DFT results

wurtzite CdS, under biaxial strain of +2% in the (10-10) plane; MACE-MPA-0 (machine-learned potential); cell volume per atom 26.8 Å3/atom; vs expt.: unstrained CdS (P63mc): volume = 25.12 Å³/atom (diffraction)
zinc-blende CdSe, uniaxial [111] strain of +1.5%; PBEsol; cell volume per atom 28.2 Å3/atom; vs expt.: unstrained CdSe (P63mc): volume = 28.05 Å³/atom (diffraction)
MgZrPd2 [P63/mmc]; r2SCAN; compression modulus 129 GPa
Li4Co7O16 [P21]; r2SCAN (remark: doubtful: two programs disagree under PBEsol); total magnetic moment per atom 0.41 Bohr magnetons per atom
Ba2BiSbO6 [R-3], +0.5% biaxial strain in the (0001) plane; vdW-DF2; E_strained − E_unstrained 0.442 meV per atom; mean in-plane stress (negative in compression) 1.030 GPa
MnZn [P4/mmm]; MACE-MPA-0 (machine-learned potential); formation energy per atom 0.02 eV/atom
Rh2Cu3Pt3 [C222]; OFR2 (remark: doubtful: it includes the strain energy of another functional's geometry); formation energy per atom -0.03 eV/atom
Mg2Ag3Cd3 [P-6m2], uniaxial [1-100] strain of -0.8%; r2SCAN; cell volume per atom 18.9 Å3/atom
LuLi6Se8 [Fm-3m]; r2SCAN (remark: without LO-TO splitting); top zone-centre optical mode 404 cm-1
ScPdSn [P-62m]; AM05; DOS near E_F (about ±0.2 eV) 0.369 states/eV per atom
GeSeTe, 2D slab; LDA; DOS near E_F (about ±0.2 eV) 0.742 states/eV per atom
Li3BiTe4 [I4/mmm]; HSE06 (remark: doubtful); DOS near E_F (about ±0.2 eV) 0.677 states/eV per atom
Ga3In3P2Sb4 [Cm], under biaxial strain of -3% in the (001) plane; HSE06; computed E_gap 0.18 eV
LaAu2Sn [R-3m], in the UAu2Sn lattice; PBEsol; mean nearest-neighbour distance 2.998 Å; avg. NN distance at the La site (8 neighbors) 3.007 Å
MnInSi [Pnma]; HSE06; density ρ 7.527 g cm⁻³; mean nearest-neighbour distance 2.473 Å; a-axis length 6.623 Å; unit-cell parameter b 3.238 Å; lattice constant c 8.141 Å; avg. NN distance at the In site (14 neighbors) 2.893 Å
CaYSe2 [P63/mmc]; PBEsol; v_t (polycrystal) 2.754 km s⁻¹; Debye temperature (elastic) 315.3 K
CuSn5Sb4 [I4/mmm]; PET-OMat-S (machine-learned potential); G_Hill 16.35 GPa; VRH-averaged elastic modulus E 44.42 GPa; c11 68.52 GPa; c12 40.76 GPa; c13 35.98 GPa; c33 116.9 GPa
RuNi5Cu4 [P4/mmm]; r2SCAN; DOS near E_F (about ±0.2 eV) 1.165 states/eV per atom
Fe4N3 [I4/mmm]; PBEsol; cell volume per atom 8.5 Å3/atom
MnNb2Se6 [C2/m]; HISS (remark: not the ground state); total magnetic moment per atom 0.30 Bohr magnetons per atom
Ti4RuFe3 [I4/mmm], at 4 GPa; PBEsol (remark: doubtful: the average over energy may be far from the value at the Fermi level itself, and can even change the other way); DOS near E_F (about ±0.4 eV) 0.455 states/eV per atom
CdBiAsO5 [P-1], under biaxial strain of +1.5% in the (001) plane; HSE06; computed E_gap 4.41 eV
Hf2RuAl3 [P63/mmc]; PBEsol; cell volume per atom 16.5 Å3/atom
Ta6GaAl [P-6m2]; v2-sregTM; DOS near E_F (about ±0.2 eV) 1.345 states/eV per atom
Ti2SiN [R-3m]; PET-MAD-S 1.6 (machine-learned potential); formation energy per atom -1.26 eV/atom
ScBiS3 [R3c], +2% biaxial strain in the (0001) plane; r²SCAN+rVV10 (remark: doubtful); effective mass of electrons 0.75 m_e
SrP3 [C2/m]; sX-LDA; computed E_gap 0.00 eV
In3AsS3 [P21/m]; PBEsol (remark: without LO-TO splitting); top zone-centre optical mode 330 cm-1
Ba2Sc2O5 [Pbam], under 6 GPa pressure; PBEsol; 50th-percentile optical transition energy 8.153 eV
ScAgIn2 [Fm-3m]; PBEsol; polycrystalline longitudinal sound velocity 3.661 km s⁻¹; v_t (polycrystal) 1.679 km s⁻¹; Debye temperature (elastic) 205.8 K
Ni2GeO4 [Fd-3m], at 7.5 GPa; DD-r²SCANH; maximum atom-resolved spin moment 1.710 μ_B; 50th-percentile optical transition energy 10.62 eV; vs expt.: Ni2GeO4 (cubic, Fd-3m) at ambient pressure: ordered moment = 2.2 μB (for Ni, 4.2 K)
C4H12CuN2O4 [P21/c]; DD-r²SCANH; maximum atom-resolved spin moment 0.770 μ_B